Task: estimate the r2SCAN+rVV10 result for ZnBeS2 (P3m1).
Answer: formation energy from the elements -1.05 eV/atom

Task: estimate the r2SCAN+rVV10 result for a (10-17) slab of Mg2PtTe (R-3m, #166) (another termination) (remark: perhaps lowered by a distortion).
Answer: specific surface energy 0.26 J m⁻²

Task: estimate the DFT (PBEsol) result for Lu2Co3Si5 (P4/mnc, #128).
Answer: average volume per atom 13.7 Å³/atom

Q: What does r2SCAN meta-GGA give for Mg5ZnO6 (P-3m1, #164)?
A: The formation energy from the elements is -2.73 eV/atom.

Q: What does r2SCAN meta-GGA give for rhombohedral YOF (R-3m, #166)?
A: The average volume per atom is 13.1 Å³/atom.
Experiment gives it a volume of 13.10 Å³/atom (diffraction).

Task: estimate the PET-MAD, on a structure that it relaxed and DFT didn't result for the (110) surface of PaPt2In (Fm-3m).
Answer: E_ads(H) (MLIP relaxation and energy) -0.11 eV

Task: estimate the HSE06, with the vacuum from r2SCAN+rVV10 result for the (001) surface of Ba2Ca2Bi2O (I4/mmm).
Answer: IP (HSE06, most stable facet) 2.91 eV and depth of the HSE06 conduction band minimum below the vacuum level 2.05 eV

Q: What does optB86b-vdW give for a (110) slab of Cu2CdI4 (I-42m, #121)?
A: The specific surface energy is 0.27 J m⁻².

Task: estimate the r2SCAN meta-GGA result for HfIr2Pt (C2/m, #12).
Answer: formation energy from the elements -0.97 eV/atom

Q: What does PBE spin-spin tensor give for NV⁻ in diamond at (+0.2, +2, 0)% strain?
A: The axial ZFS parameter is 2835 MHz.

Q: What does r2SCAN+rVV10 give for rock-salt ZrO (Fm-3m)?
A: The formation energy from the elements is -2.52 eV/atom.

Q: What does r2SCAN meta-GGA give for YZrF7 (P21, #4)?
A: The average volume per atom is 15.5 Å³/atom.

Q: What does r2SCAN meta-GGA give for Mo5Si2N8 (P-6m2, #187)?
A: The density ρ is 6.80 g/cm^3, the energy above the convex hull of competing phases is 32 meV atom⁻¹, the cohesion energy is 5.82 eV/atom and the total density of states (TDOS) at EF is 0.18 per eV per atom.

Q: What does HSE06 hybrid DFT give for Ag3NbSe4 (P-43m, #215)?
A: The calculated E_gap is 2.18 eV.

Q: What does r2SCAN meta-GGA give for Ba2IrH (P3m1)?
A: The magnetic moment per atom is 0.00 μB/atom.

Task: estimate the HSE (25% exact exchange in Si, 33% in Ge) result for germanium grown at 900 °C with gallium and tin doping concentrations of 10^20.44 and 10^20 cm⁻³.
Answer: acceptor level EA 0.00983 eV

Task: estimate the r2SCAN meta-GGA result for Rb3PdF5 (P4/mbm, #127).
Answer: magnetic moment per atom 0.00 μB/atom

Task: estimate the r2SCAN meta-GGA result for YZrNi2 (Pmn21, #31).
Answer: density ρ 6.79 g/cm^3, energy above the convex hull of competing phases 11 meV atom⁻¹, cohesion energy 5.18 eV/atom and total density of states (TDOS) at EF 0.86 per eV per atom

Q: What does r2SCAN+rVV10 give for LaBO3 (R-3c)?
A: The formation energy from the elements is -3.31 eV/atom.

Q: What does r2SCAN+rVV10 give for a (110) slab of defect chalcopyrite HgAl2Se4 (remark: may be polar)?
A: The specific surface energy is 0.70 J m⁻².

Task: estimate the an optimally tuned hybrid (PBE-based) result for Rb2SiS3 (C2/m, #12).
Answer: tuned fraction of short-range exact exchange 38.0 % and ⟨r²⟩ − ⟨r⟩² of the Wannier function used for tuning 2.91 Å²

Q: What does HSE06 hybrid DFT give for GeO (Pca21, #29)?
A: The calculated minimum vertical gap between the valence and conduction bands is 2.99 eV.

Task: estimate the r2SCAN+rVV10 result for Cs2CuHS2 (P21/m).
Answer: formation energy from the elements -0.90 eV/atom

Task: estimate the DFT code (r2SCAN) result for niobium-doped MoSe2 with a dopant concentration of 10^20.67 cm⁻³, grown at 1100 °C and anion share 0.7.
Answer: decimal logarithm of the hole number density per cubic centimetre 20.67, acceptor level EA 0.0840 eV, log₁₀ of the solubility C_sol in cm⁻³ 21.01 and chemical potential excess over saturation -0.233 eV

Q: What does r2SCAN meta-GGA give for UPt5 (F-43m)?
A: The density ρ is 19.38 g/cm^3, the energy above the convex hull of competing phases is -10 meV atom⁻¹, the cohesion energy is 6.27 eV/atom and the total density of states (TDOS) at EF is 0.46 per eV per atom.

Task: estimate the G0W0@r2SCAN, before the exciton result for hexagonal Mg3BN3.
Answer: calculated Eg (G0W0, no excitonic correction) 3.29 eV

Q: What does VASP (PBEsol with hybrid band edges) give for Zn-doped CuGaS2 (10^15 cm⁻³) grown at 920 °C with an anion share of 1 and a Cu share of 1?
A: The decimal logarithm of the hole number density per cubic centimetre is 18.03, the log10 of the compensating charge concentration in cm⁻³ is 19.46 and the chemical potential excess over saturation is -1.57 eV.

Task: estimate the VASP (PBEsol) result for Fe Σ3(111) with B and W.
Answer: mean solute segregation energy -1.19 eV per solute, embrittlement potency -0.548 eV per solute and excess free volume per unit boundary area 0.947 Å

Task: estimate the HSE06 hybrid DFT result for NbReO6 (P21, #4).
Answer: calculated E_gap 2.64 eV

Task: estimate the DFT code (r2SCAN) result for 350 °C-annealed GaSb with an AlSb content of 40% and beryllium doping of 10^18.2 cm⁻³ (growth conditions: 400 °C, anion share 0.85, 10^−3 bar hydrogen).
Answer: decimal logarithm of the hole number density per cubic centimetre 18.20, acceptor level EA 0.0177 eV and chemical potential excess over saturation -0.560 eV

Q: What does HSE (33% exact exchange) defect energies in mass action give for beryllium-doped GaAs with a dopant concentration of 10^18.36 cm⁻³, grown at 500 °C and anion share 0.57?
A: The decimal logarithm of the hole number density per cubic centimetre is 18.36 and the chemical potential excess over saturation is -0.307 eV.

Q: What does r2SCAN+rVV10 give for Ac3Ni4Si4 (I4/mmm, #139)?
A: The formation energy from the elements is -0.65 eV/atom.